DFT results

monoclinic Ge7C (space group Cm), lattice parameters set to Si7C values by DFT-PBEsol => theoretical bandgap 0.00 eV
scheelite-type YVO4 (space group I41/a) by HSE03 => theoretical bandgap 4.05 eV; vs expt.: YVO4 (I41/amd): band gap 3.5 eV
triclinic ordered Zn0.5Hg0.5InF5 (space group P-1) by MGGAC => theoretical bandgap 3.28 eV
Y2H2SeS3 (space group Pm), -0.75% uniaxial strain along [010] by DFT-r2SCAN => theoretical bandgap 2.29 eV
monoclinic Lu4N2O3 (space group C2/m) by DSH+SOC => theoretical bandgap 3.92 eV
SrZnSeO5 (space group C2/c), on the lattice of SrZnTeO5 by r²SCAN+D3(BJ)-ATM => theoretical bandgap 0.90 eV
hexagonal ordered RbCd0.5Zn0.5Bi (space group P-6m2) by WC => theoretical bandgap 0.00 eV
tetragonal ordered GaAs0.8Sb0.2 (space group I-4m2), lattice parameters set to In5As4Sb values by DFT-HSE06 => theoretical bandgap 0.00 eV
ZrF2 (space group R3m) by r²SCAN+rVV10 => theoretical bandgap 1.81 eV
InAlPBi (space group Pmc21) by revTPSS => theoretical bandgap 0.00 eV
tetragonal Rb2TeO2F4 (space group I4/m), -2.4% axial strain along [001] at fixed cross-section by DFT-r2SCAN => theoretical bandgap 4.08 eV
RuTiAl (space group I4mm), +2.25% shear strain between [110] and [001] by DFT-HSE06 => theoretical bandgap 0.00 eV
cubic NbNiGe (space group F-43m) by DFT-HSE06 => theoretical bandgap 0.00 eV
monoclinic CaSF6 (space group C2) by DFT-PBEsol (remark: doubtful) => theoretical bandgap 4.47 eV
monoclinic Rb2YSbTe4 (space group P2/m) by DFT-HSE06 => theoretical bandgap 1.72 eV
orthorhombic BaPtGe3 (space group Fmm2) by OFR2 => theoretical bandgap 0.00 eV
Heusler TiCo2Al (space group Fm-3m), +2% uniaxial strain along [110] by vdW-DF-cx => theoretical bandgap 0.00 eV
zinc-blende InN, under uniaxial strain of +2% in the [110] direction by DFT-PBEsol => theoretical bandgap 0.00 eV; vs expt.: unstrained InN (zincblende, F-43m): band gap 0.61 eV (direct)
cubic Sr6ZrO8 (space group Fm-3m), under uniaxial strain of +3% in the [111] direction by DFT-HSE06 => theoretical bandgap 5.16 eV
orthorhombic Hf2TiGeO8 (space group C222), lattice parameters set to Hf2SnGeO8 values by RS-DDH => theoretical bandgap 4.90 eV
NbSnS2Se2 (space group P-6m2) by PBEsol+DMFT => theoretical bandgap 0.00 eV
cubic PdSn2 (space group Fm-3m), under uniaxial strain of -1.5% in the [001] direction by DFT-r2SCAN => theoretical bandgap 0.00 eV; vs expt.: unstrained PdSn2 (phase not stated): band gap 0 eV (a metal, no gap)
In5Ga2P3Bi4 (space group R3m) by DFT-PBEsol => theoretical bandgap 0.00 eV
orthorhombic MgLu3O (space group Pmmm), lattice parameters set to MgSc3O values by DFT-r2SCAN => theoretical bandgap 0.00 eV
tetragonal ordered Mg0.5Zn0.5RhN (space group P4/mmm) by DFT-r2SCAN => theoretical bandgap 0.00 eV
orthorhombic ordered Cd0.5Mg0.5S0.5Te0.5 (space group Pmm2), (100)-plane biaxial strain: -1.5% by DFT (LDA) => theoretical bandgap 0.79 eV
tetragonal LiCd2GaS4 (space group I-42m), (001)-plane biaxial strain: +3% by DFT-HSE06 => theoretical bandgap 2.99 eV
r-BN (space group R3m) by LDA (VWN) => theoretical bandgap 3.92 eV; vs expt.: optical gap 5.95 eV (3-layer polytype, 8 K, micro-photoluminescence)
Sr4GeS5 (space group I4) by DFT-HSE06 => theoretical bandgap 3.20 eV
Ca2CdO3 (space group P-3m1), on the lattice of Sr2CdO3 by DFT-HSE06 => theoretical bandgap 3.06 eV
cubic Sr2AlNbO6 (space group Fm-3m), (110)-plane biaxial strain: +0.5% by GLLB-SC => theoretical bandgap 5.41 eV
Ga4N3Sb (space group P3m1) by DFT-PBEsol => theoretical bandgap 0.00 eV